Simulation summary

Formula, Symmetry, System, Method, Result, experiment
SiO2, "P3_121, no. 152", at 9 GPa, non-SCC DFTB (tight binding), V/N 10.3 Å³ per atom, SiO2 (P3221) at ambient pressure: volume 12.54 Å³/atom (diffraction)
face-centered cubic Zr, -, -, SCAN, average DOS within approximately ±0.2 eV of the Fermi level 1.438 states/eV per atom; average v_F 4.947 10⁵ m/s, -
HfNbCr2Mo4, "P4/mmm, no. 123", "+2% uniaxial strain along [001], other dimensions held", DFT (PBEsol), E_strain 6.584 meV per atom; uniaxial stress σ (positive in tension) 7.252 GPa, -
FeCoMnNi, Pmmm, on the lattice of FeCoPtNi, LDA (VWN), net spin moment 1.47 μB/atom, "unstrained FeCoMnNi (fcc, Fm-3m): saturation moment per atom 0.19 μB (as-cast, not at 0 K)"